Q: What does DFT (PBE) give for Mg₇Se₂Te₅ (R3m, No. 160)?
A: The formation enthalpy is -0.96 eV per atom.

Task: estimate the DFT (PBE) result for Pb₆PAs₃ (R3̄m, No. 166) (remark: doubtful: the k-mesh, or the interpolation on it, may be too coarse).
Answer: density of states at the Fermi energy 0.161 states/eV per atom

Task: estimate the DFT (PBEsol) result for eta carbide (Fe₂C) (biaxial ε_∥ = -1.5%, (100) plane).
Answer: lattice parameter a 4.324 Å, b-axis length 4.572 Å, c-axis lattice parameter 2.761 Å, calculated density 7.524 g/cm³, average nearest-neighbor distance 1.895 Å and minimum distance from C to its nearest neighbors 1.895 Å
In the lab, Fe2C (Pnnm) shows a = 4.318 Å (nanostructure, quoted experiment, on the paper's own axes). In the lab, unstrained Fe2C (phase not stated) shows a density of 7.16 g/cm³ (X-ray density).

Task: estimate the SCAN result for rubidium-intercalated graphite (RbC₈) (remark: doubtful).
Answer: average DOS within approximately ±0.4 eV of the Fermi level 0.176 states/eV per atom

Task: estimate the SCAN result for B2 WMo.
Answer: average DOS within approximately ±0.2 eV of the Fermi level 0.454 states/eV per atom, mean carrier speed at the Fermi energy 6.792 10⁵ m/s, direction-averaged Drude plasma frequency 7.403 eV and direction-averaged ρλ 7.187 10⁻¹⁶ Ω m²

Q: What does DFT (PBEsol) give for ZrSi₃O₈ (C2, No. 5)?
A: The volume per atom is 17.8 Å³/atom.

Task: estimate the DFT (PBEsol) result for sylvanite (AuAgTe₄) (-0.75% axial strain in the [010] direction).
Answer: lowest optical-branch frequency at the BZ center (negative for an imaginary mode) 47.92 cm⁻¹

Task: estimate the MACE-MPA-0 (machine-learned potential) result for Ta2AlCN2 (Pm).
Answer: formation enthalpy -0.46 eV per atom

Q: What does PBE+D3(BJ) give for InGaSSe (P3m1, No. 156) (biaxial ε_∥ = +1.2%, (0001) plane)?
A: The volume per atom is 25.8 Å³/atom.

Task: estimate the AM05 result for Ga3V3N8 (P-6) (remark: doubtful: the gap is so narrow that the bands may be crossed or inverted).
Answer: calculated band gap E_g 0.04 eV

Task: estimate the vdW-DF result for FePtSb (P6̄2m, No. 189).
Answer: average DOS within approximately ±0.2 eV of the Fermi level 1.104 states/eV per atom, spin polarization P close to the Fermi level -62.32 % and maximum site-projected spin moment 2.708 μB

Task: estimate the EAM (force field) result for TiW₆ (Fmmm, No. 69).
Answer: bulk modulus B_0 261 GPa

Q: What does GFN1-xTB (tight binding) give for 3C-SiC (F4̄3m, No. 216) (+1.5% axial strain in the [110] direction) (remark: without LO-TO splitting)?
A: The maximum zone-center phonon frequency (no LO-TO splitting) is 687 cm⁻¹.
Experiment gives unstrained SiC (3C (zinc blende), F-43m) a highest zone-centre phonon of 797.5 cm⁻¹ (292 K, FTIR reflectance).

Q: What does r2SCAN meta-GGA give for In₂GaAl₂Sb₅ (Cm, No. 8) (biaxial ε_∥ = -4.5%, (001) plane)?
A: The hole conductivity effective mass (directional harmonic mean) is 0.137 mₑ, the strain energy per atom is 38.71 meV atom⁻¹ and the direction-averaged in-plane stress σ_ip (positive for tension) is -4.525 GPa.

Q: What does DFT (PBE) give for Zr3Ga2 (P4/mbm)?
A: The average DOS within approximately ±0.2 eV of the Fermi level is 1.121 states/eV per atom.

Task: estimate the r2SCAN meta-GGA result for SrSiP (R3, No. 146) (remark: doubtful: it includes the strain energy of another functional's geometry).
Answer: formation enthalpy -0.50 eV per atom